Computed values

According to r²SCAN+rVV10, Zr2BBr2 [R-3m] has an in-plane averaged ωp of 4.37 eV. Experiment gives Ga0.5Al1.5O3 (alloy, R-3c) a band gap of 7.88 eV (film, XPS energy-loss onset). According to DD-r²SCANH with spin-orbit coupling, ordered Ga0.5Al1.5O3 [R3] has a calculated Eg of 8.65 eV. At the PBEsol, for the best-conducting or the mean polarisation level, CaScPt2 [Fm-3m] (wavelength: 633, thickness: 10) (remark: above a zero of ε1 at 2.91 eV that is too damped to count) shows an energy ħω_pl of the lowest plasma resonance (highest-conductivity or mean polarisation) of 10.94 eV. As measured, LiBeN (P21/c) has a volume of 8.58 Å³/atom (diffraction). At the r²SCAN+rVV10 level, LiBeN [P2_1/c] shows an average volume per atom of 8.3 Å3/atom.